Computed values

[r2SCAN] rock-salt LaSb, biaxially strained by +1.5% in the (001) plane: energy relative to the unstrained structure = 6.748 meV atom⁻¹, mean in-plane stress σ_∥ (positive = tensile) = 1.961 GPa
[PBE] hexagonal NbB2: formation energy from the elements = -0.7 eV atom⁻¹ [experimental value: formation enthalpy = -180 kJ/mol, or -0.622 eV per atom (give or take 0.016, one of five measurements, from −0.60 to −0.85 eV, at 298 K)]
[GW (G0W0 from PBEsol)] orthorhombic GeS in Pnma: calculated band gap E_g = 1.7 eV [experimental value: band gap = 1.65 eV (orthorhombic, direct)]
[PBEsol] Ni2PClBr2, free-standing 2D crystal, uniaxially strained in-plane by -3%, normal to a shortest lattice vector (remark: doubtful): energy relative to the unstrained structure = 5.682 meV atom⁻¹